First-principles data

PBEsol run on HfFe4Pt (space group F-43m), spins tetrahedral finished: mean nearest-neighbour distance = 2.517 Å
v2-sregTM run on FeCo3 (space group Pm-3m), on the lattice of TiCo3 finished: net magnetic moment μ = 1.92 μB/atom
HSE06 run on Sn4GaS8 (space group F-43m) finished: D(E) averaged from about 0.4 eV below to about 0.4 eV above E_F = 0.436 states/eV per atom, Hill-averaged shear modulus G_H = 9.13 GPa, Hill Young's modulus E_H = 25.72 GPa, elastic stiffness c11 = 55.69 GPa, elastic stiffness c12 = 42.06 GPa, elastic stiffness c44 = 11.11 GPa
PBEsol run on SnTiO3 (space group I4/m) finished: orientationally averaged effective hole mass (harmonic average) = 0.756 m₀
HSE12s run on RuAgCo2Al4 (space group I4/mmm) finished: K_0 = 182 GPa
PBEsol run on CsBe4As3 (space group P4/mmm) finished: K_0 = 49 GPa
PBEsol run on Sb2Te2Se (space group Immm) finished: Hill-averaged shear modulus G_H = 17.20 GPa, Hill Young's modulus E_H = 45.07 GPa, VRH Poisson's ratio = 0.310, longitudinal sound speed in the polycrystalline material = 3.144 km/s, speed of sound (shear waves, polycrystal) = 1.651 km/s, elastic Debye temperature θ_D = 176.1 K
PET-OMat-S (machine-learned potential) run on Sc2Ti2ReAl3 (space group I-4m2) finished: min. optical phonon freq. at Γ (imag. as negative) = 108.0 cm-1
r2SCAN run on Hf2Ti4NiSb (space group Pm), +0.8% biaxial strain in the (100) plane finished: longest center-to-vertex distance in the Ti coordination polyhedron = 3.252 Å, relative change in the (100) interplanar spacing = -0.526 %
SCC-DFTB+LJ (tight binding) run on n-butane (C4H10), at 1 GPa (remark: doubtful) finished: effective mass of electrons = 1.11 m₀
LDA run on NiMn (space group P4/mmm) finished: net magnetic moment μ = 0.00 μB/atom
v2-sregTM run on Pt2FeSi (space group Fmmm) finished: D(E) averaged from about 0.2 eV below to about 0.2 eV above E_F = 0.430 states/eV per atom, spin polarisation near the Fermi level = -27.60 %, largest single-site spin moment (m_max) = 2.558 μB
HSE06 run on NaLiBeGeSe4 (space group I-4), +1% uniaxial strain along [001], other dimensions held finished: mean nearest-neighbour distance = 2.390 Å, d_min(Se–first shell) = 2.253 Å, longest center-to-vertex distance in the Se coordination polyhedron = 2.836 Å
HSE06+D3 run on SbS2 (space group C2/m) finished: average volume per atom = 26.0 Å³/atom
PBEsol+DMFT run on GdMnRuGe2 (space group I-4m2), +3% biaxial strain in the (001) plane, other dimensions held (remark: 4f levels left out) finished: calculated band gap E_g = 0.00 eV
r2SCAN run on Ge5SnSe4Te2 (space group Pmm2) finished: formation enthalpy = 0.07 eV atom⁻¹
HSE06 run on Ni2InSn2 (space group P3m1) finished: calculated band gap E_g = 0.00 eV
r2SCAN run on Sr3NiN2O (space group P4/mmm), on the lattice of Ba3NiN2O finished: calculated band gap E_g = 0.69 eV
PBEsol run on Zr2MnFeIr2Al2 (space group P-4m2) finished: formation enthalpy = -0.63 eV atom⁻¹
PBEsol+DMFT run on MnFePt2Ni4 (space group Pmm2) finished: largest screened d-shell local moment in the paramagnetic phase = 3.601 μB, largest instantaneous d-electron local moment = 3.757 μB
GFN1-xTB (tight binding) run on B5AlN4As2 (space group R3) finished: average volume per atom = 9.5 Å³/atom
PBEsol run on dimolybdenum carbide (space group Pnma) (remark: doubtful) finished: extinction coefficient κ (λ = 589 nm) = 2.994, extinction coefficient κ (λ = 193 nm) = 2.290
PET-OMAD-S (machine-learned potential) run on cobalt monosilicide (space group C2/m) finished: K_0 = 205 GPa; vs observed: CoSi (P213): bulk modulus = 207 GPa
TASK run on Mg2YSbO6 (space group R3) finished: calculated direct gap E_g,dir = 5.692 eV